First-principles data

formula; symmetry; case; functional; mean atomic volume [Å³ per atom]; expt.
ScPb2PS6; Fm-3m; external pressure of 4 GPa; DFT (PBEsol); 19.5; -
Zr4Al2CO; P-3m1; -; DFT (PBEsol); 16.4; -
FeNiSi4; R-3m; -; MACE-MPA-0 (machine-learned potential); 13.3; -
Al2PBr; P-6m2; external pressure of 8 GPa; rev-vdW-DF2; 21.8; -
rock-salt MgTe; -; P3221 starting geometry; PBE+D3; 25.9; MgTe (P63mc): volume 32.42 Å³/atom (diffraction)
Ti3W2Al11; P4mm; -0.8% [110] uniaxial strain; DFT (PBEsol); 15.1; -
orthorhombic Ba2In2O5; -; -; SevenNet-l3i5 (machine-learned potential); 17.7; volume 16.97 Å³/atom (diffraction)
In3P2Sb; I-4m2; external pressure of 1.5 GPa; DFT (PBEsol); 27.6; -
PbSnSSe; Pmm2; -2.25% biaxial strain in the (001) plane; DFT-LDA; 24.8; -
WTeO6; P4cc; -; DFT (PBEsol); 13.2; -
NbMoN2; P-6m2; -; DFT (PBEsol); 10.1; -
2H-SiC; -; (0001)-plane biaxial strain: +1.5%; DFT (PBEsol); 10.7; unstrained SiC (P63mc): volume 10.34 Å³/atom (diffraction)